Task: estimate the MS-B86bl result for FrKAu2Te2 in P-3m1.
Answer: calculated bandgap energy 0.0 eV

Q: What does PBEsol give for FeCoRuGe (iron cobalt ruthenium germanide) in R-3m, #166 (periodic 2/2 multilayer)?
A: The calculated bandgap energy is 0.0 eV.

Q: What does optB88-vdW give for 3R-tungsten disulphide?
A: The calculated bandgap energy is 1.0 eV.
Experiment gives it an optical gap of 2.07 eV (3R).

Q: What does HSEsol give for BaSrSe4Te2 in P21, #4 (periodic 2/2 multilayer)?
A: The calculated bandgap energy is 1.8 eV.

Task: estimate the PBEsol result for ZrPdPtGe2 (zirconium palladium platinum germanide) in I-4m2, #119.
Answer: calculated bandgap energy 0.0 eV

Task: estimate the HSE06 result for CaMgSn2O6 in C2/m (2 + 2 superlattice).
Answer: calculated bandgap energy 4.0 eV

Q: What does mTASK give for La2Rh2Pd2BiSbAs2 in P21/m (2 + 2 superlattice)?
A: The calculated bandgap energy is 0.0 eV.

Q: What does HSE06 give for Zr8Rh2FeNi intermetallic in P422, #89 (periodic 1/1 multilayer)?
A: The calculated bandgap energy is 0.0 eV.

Task: estimate the HISS result for CoPb2 in I4/mcm.
Answer: calculated bandgap energy 0.0 eV

Q: What does HSE12s give for CsLuTe2 (cesium lutetium telluride) in R-3m, #166?
A: The calculated bandgap energy is 2.0 eV.

Q: What does HSE06 give for SrYO2Br in I4mm, #107?
A: The calculated bandgap energy is 3.8 eV.

Q: What does AM05 give for VWB4 (vanadium tungsten boride) in Pmma, #51 (periodic 2/2 multilayer)?
A: The calculated bandgap energy is 0.0 eV.

Q: What does r2SCAN give for Gd4BiSbO4 in Pmmn, #59 (periodic 2/2 multilayer)?
A: The calculated bandgap energy is 0.0 eV.

Task: estimate the HSE06 result for PdAg4 intermetallic in Immm, #71.
Answer: calculated bandgap energy 0.0 eV

Q: What does HSEsol give for a 2D sheet of Ge2SeTe (bilayer, parallel stacking, Se over Ge)?
A: The calculated bandgap energy is 0.0 eV.

Q: What does PBEsol give for Re2S2TeSe in P-4m2, #115 (periodic 2/2 multilayer) (remark: doubtful: the gap is so narrow that the bands may be crossed or inverted)?
A: The calculated bandgap energy is 0.1 eV.

Task: estimate the HSE06@PBE result for a sheet of In2SeS (two layers, parallel, S over a hollow).
Answer: calculated bandgap energy 1.9 eV

Q: What does LAK give for CuAu-ordered AlGaN2 in P-4m2, #115 (periodic 1/1 multilayer)?
A: The calculated bandgap energy is 3.6 eV.

Task: estimate the HSE06 result for TaFe2Ni2Zn in Imm2 (1 + 1 superlattice).
Answer: calculated bandgap energy 0.0 eV

Q: What does HSEsol give for FeCoC (iron cobalt carbide) in P21212, #18 (periodic 2/2 multilayer) (remark: doubtful: the cell isn't fully relaxed)?
A: The calculated bandgap energy is 0.0 eV.

Task: estimate the PBE0 result for NaInAs (sodium indium arsenide) in C2/m, #12.
Answer: calculated bandgap energy 1.3 eV

Q: What does HSE06 give for FrZnAs in P-6m2?
A: The calculated bandgap energy is 0.6 eV.

Q: What does HISS give for a 2D sheet of GaAlSeS (2L, θ = 180°, Se atop S)?
A: The calculated bandgap energy is 2.5 eV.

Q: What does HISS+SOC give for VPdPt4 intermetallic in C2/m, #12?
A: The calculated bandgap energy is 0.0 eV.

Task: estimate the GLLB-SC result for HgCdS2 (mercury cadmium sulfide) in Cm, #8.
Answer: calculated bandgap energy 1.0 eV

Task: estimate the HSE06 result for CuIrAl4 intermetallic in P4/mmm, #123 (periodic 1/1 multilayer).
Answer: calculated bandgap energy 0.0 eV

Task: estimate the r2SCAN result for α-cristobalite silicon dioxide in P41212, #92.
Answer: calculated bandgap energy 6.3 eV
Experiment gives SiO2 (amorphous, fused silica) a band gap of 9.0 eV (298 K).

Task: estimate the optB88-vdW result for Janus SnSeS (periodic 1/1 multilayer).
Answer: calculated bandgap energy 1.0 eV
In experiments on SnSeS (alloy, P-3m1), the band gap is 1.59 eV (nanostructure, diffuse reflectance).

Q: What does evGW0@r²SCAN give for B1 lead(II) sulfide?
A: The calculated bandgap energy is 0.6 eV.
Experimentally, it has a band gap of 0.41 eV (direct).

Task: estimate the PBEsol result for Nb2Al3Pt3 intermetallic in Pmmm, #47 (periodic 1/1 multilayer).
Answer: calculated bandgap energy 0.0 eV

Q: What does PBEsol give for MgIr2Sn2 intermetallic in Pmmn, #59?
A: The calculated bandgap energy is 0.0 eV.

Task: estimate the HISS result for Mn2Cu5Ni5 in Pmc21 (2 + 2 superlattice).
Answer: calculated bandgap energy 0.0 eV